Q: What does DFT-PBEsol give for Li2ZnCl4 [P-42m]?
A: The volume is 22.5 A^3/atom.
Measurements on Li2ZnCl4 (Fd-3m) find a volume of 19.77 Å³/atom (diffraction).

Q: What does DFT-PBEsol give for Be2CdZnSe4 [R3m, rhombohedral]?
A: The volume is 20.8 A^3/atom.

Q: What does DFT-r2SCAN give for ZrFe4Pd [F-43m]?
A: The volume is 13.9 A^3/atom.

Task: estimate the DFT-PBEsol result for BeTe [P4_2/mnm, tetragonal].
Answer: volume 23.1 A^3/atom

Q: What does rev-vdW-DF2 give for Li2BiSbSe4 [P2/m]?
A: The volume is 24.2 A^3/atom.

Task: estimate the rVV10 result for Ag2Ga2SSe3 [R3m, rhombohedral].
Answer: volume 23.9 A^3/atom

Q: What does DFT-PBEsol give for Cs3RbAg2P2 [Pm, monoclinic]?
A: The volume is 32.5 A^3/atom.

Q: What does DFT-HSE06 give for SiC [P4_2/mnm, tetragonal]?
A: The volume is 10.7 A^3/atom.
When SiC (24-layer polytype, R3m) is measured, the volume is 10.37 Å³/atom (diffraction).

Q: What does MACE-MPA-0 (machine-learned potential) give for Cd3Zn2S4Se [R3m, rhombohedral]?
A: The volume is 24.5 A^3/atom.

Q: What does DFT-r2SCAN give for SeO2 [Fdd2, orthorhombic]?
A: The volume is 14.0 A^3/atom.
In the lab, SeO2 (P42/mbc) shows a volume of 14.75 Å³/atom (286 K, diffraction).

Task: estimate the DFT-PBEsol result for Cs6Ag3AuI2 [I4mm].
Answer: volume 41.6 A^3/atom

Task: estimate the PET-MAD-S 1.6 (machine-learned potential) result for B2 RuAl [Pm-3m, cubic] (under biaxial strain of +0.75% in the (110) plane).
Answer: volume 13.4 A^3/atom
In experiments on unstrained RuAl (Pm-3m), the volume is 13.39 Å³/atom (diffraction).